Simulation summary

Compound, Symmetry, System, Functional, Remark, Result, experiment
MnGa, I41/amd, (114) surface, DFT (r2SCAN), -, electron work function 4.31 eV, -
ScNi4Si3, Amm2, -, DFT (r2SCAN), -, E_f -0.69 eV/atom, -
MoTe, No. 148, -, r2SCAN+rVV10, -, magnetic moment 0.00 μ_B/atom, -
Mn5Ta4Zr (10-14) surface, No. 166, treated as non-magnetic, DFT (r2SCAN), -, surface energy 3.32 J/m2, -
Fe3Mo2Si, No. 212, -, DFT (r2SCAN), -, density ρ 8.40 g/cc; formation energy with respect to competing phases 30 meV atom⁻¹; energy of cohesion 5.16 eV/atom; density of states at the Fermi level 0.42 per eV per atom, -
B2S2Se, No. 82, -, r2SCAN+rVV10, -, magnetic moment 0.00 μ_B/atom, -
CS3Sc4, No. 58, -, DFT (r2SCAN), -, volume per atom 16.6 Å3/atom, -
RbAgFeF6, Imm2, -, r2SCAN+U, -, largest site-resolved magnetic moment 4.01 Bohr magnetons; magnetization 0.00 T; energy of the lowest non-ferromagnetic order relative to the ferromagnetic state -102 meV per magnetic atom, -
FePTe, P21/c, -, DFT (r2SCAN), -, E_f -0.23 eV/atom, -
Be2CuGaSe4, No. 82, -, DFT (r2SCAN), -, K0 75 GPa, -
AlN6Ta3, No. 63, -, DFT (r2SCAN), -, volume per atom 12.1 Å3/atom, -
B5Mg2, No. 175, -, DFT (r2SCAN), -, volume per atom 9.5 Å3/atom, -
AgCuI2, I-42d, (110) surface, r2SCAN+rVV10, perhaps lowered by a distortion, surface energy 0.19 J/m2, -
BaYCuO3, Cmce, -, r2SCAN+rVV10, -, E_f -2.72 eV/atom, -
C2Co2LuY (113) surface, No. 132, -, DFT (r2SCAN), -, electron work function 3.45 eV, -
CaO4S, No. 198, -, DFT (r2SCAN), -, K0 45 GPa, "CaO4S (Cmcm): bulk modulus 54.9 GPa (295 K, Voigt-Reuss-Hill average of measured elastic constants)"
CdO5Zn4, No. 156, -, DFT (r2SCAN), -, volume per atom 12.1 Å3/atom, -
B6ClCo2F2NO12, No. 143, -, r2SCAN+U+rVV10, -, E_f -2.06 eV/atom, -
FeO6Sb2Sc, No. 146, -, r2SCAN+U+rVV10, -, density ρ 4.72 g/cc; formation energy with respect to competing phases 56 meV atom⁻¹, -
Ca2CoO4, No. 14, -, hybrid DFT (HSE06), -, largest site-resolved magnetic moment 3.03 Bohr magnetons; magnetization 0.00 T; energy of the lowest non-ferromagnetic order relative to the ferromagnetic state -5 meV per magnetic atom, -
Cr4O7, No. 2, -, r2SCAN+U, -, E_f -2.20 eV/atom, -
Ge2W (113) surface, No. 62, -, DFT (r2SCAN), -, surface energy 1.87 J/m2, -
CaTiN2, I41/amd, -, DFT (r2SCAN), -, density ρ 4.12 g/cc; energy of cohesion 5.51 eV/atom; density of states at the Fermi level 0.017 per eV per atom, -
Al7B16, No. 47, treated as non-magnetic, DFT (r2SCAN), -, volume per atom 8.7 Å3/atom, -